Calculated properties

MACE-MPA-0 (machine-learned potential) gives Y8Ag2Ga [C2/m, No. 12] an E_f of -0.22 eV per atom.
DFT-HSE06 gives Hf substituting for Zr (HfZr) (site 2 of 3) in Zr5N2 [P-1, No. 2] (1-in-20 replacement) (remark: doubtful: it includes the strain energy of another functional's geometry) a substitution energy E_sub of 0.02 eV.
SCAN+rVV10 predicts that Ag substituting for Au in AuNiSb [F-43m] (1 in 8) has a substitution energy E_sub of 0.23 eV.
DFT-PBEsol predicts that Bi substituting for Sb (BiSb) in Ga4P3Sb [Amm2, No. 38] (1-in-4 replacement) (remark: doubtful: the k-points may have missed a band edge, or a crossing of bands) has a calculated electronic gap between occupied and empty levels of 0.000 eV.
DFT-HSE06 predicts that Zr substituting for Ti (ZrTi) in TiMo3Si2C6 [P3m1, No. 156] (1-in-4 replacement) has a substitution energy E_sub of 0.52 eV.
optB86b-vdW predicts that Nb substituting for Pd in B2 PdAl [Pm-3m] (1 in 16) has a near-Fermi-level density of states (DOS, window half-width ≈ 0.4 eV) of 0.363 states/eV per atom.
rev-vdW-DF2 gives the (001) surface of Nb2Pt3 [Immm] (7.1 Å film) a near-Fermi-level density of states (DOS, window half-width ≈ 0.2 eV) of 1.600 states/eV per atom.
BEEF-vdW predicts that Pb substituting for Ba (PbBa) in BaCN2 (barium carbodiimide) [R-3c, No. 167] (1-in-12 replacement) (remark: doubtful: it includes the strain energy of another functional's geometry) has a substitution energy E_sub of 3.87 eV.
SCAN+rVV10 predicts that Br substituting for Te (BrTe) (next to 3 Au, 1 Sb and 2 Sn) in AuSnSbTe3 [P2_1/m, No. 11] (1-in-12 replacement) (remark: doubtful: it includes the strain energy of another functional's geometry) has a substitution energy E_sub of -0.87 eV.
DFT-HSE06 gives the In4AlN5(100) surface [I-4m2, No. 119] (3.4 Å thick) (remark: doubtful: the cells may differ in a second way, such as a distortion that only some of them made, so their differences needn't come from the stated change) a γ_surf of 0.93 J m-2.
DFT-PBEsol predicts that CaCrMnP2 [I-4m2, No. 119] has a near-Fermi-level density of states (DOS, window half-width ≈ 0.4 eV) of 0.658 states/eV per atom, a spin polarization around the Fermi energy of -3.41 % and a maximum local spin moment of 1.681 Bohr magnetons.
r2SCAN+SOC predicts that I substituting for Te in BaAg3Te3 [R-3] (1 in 12) (remark: doubtful: it includes the strain energy of another functional's geometry) has a substitution energy E_sub of -1.15 eV.
HISS predicts that a neutral Al monovacancy (VAl) in Sr3NiAl3Ge2 [P31m, No. 157] (27 atoms per supercell) has a near-Fermi-level density of states (DOS, window half-width ≈ 0.4 eV) of 0.329 states/eV per atom.
WC gives a neutral Zn vacancy (site 5 of 5) in Sr2PtZn7 [P-4m2] (30-atom cell, from the pure elements) (remark: doubtful: it includes the strain energy of another functional's geometry) a defect formation energy of 0.93 eV.
r2SCAN+rVV10 gives neutral Ag on the Hf site (AgHf) in AgInHfS4 [Imma, No. 74] (56-atom cell, μi = μi(pure element)) a defect formation energy of 6.69 eV.
DFT-PBEsol gives the (11-20) surface of SrZn2P2 [P-3m1] (4.0 Å film) a calculated energy band gap of 1.51 eV. In experiments on bulk SrZn2P2 (P-3m1), the band gap is 1.7 eV (powder, diffuse reflectance).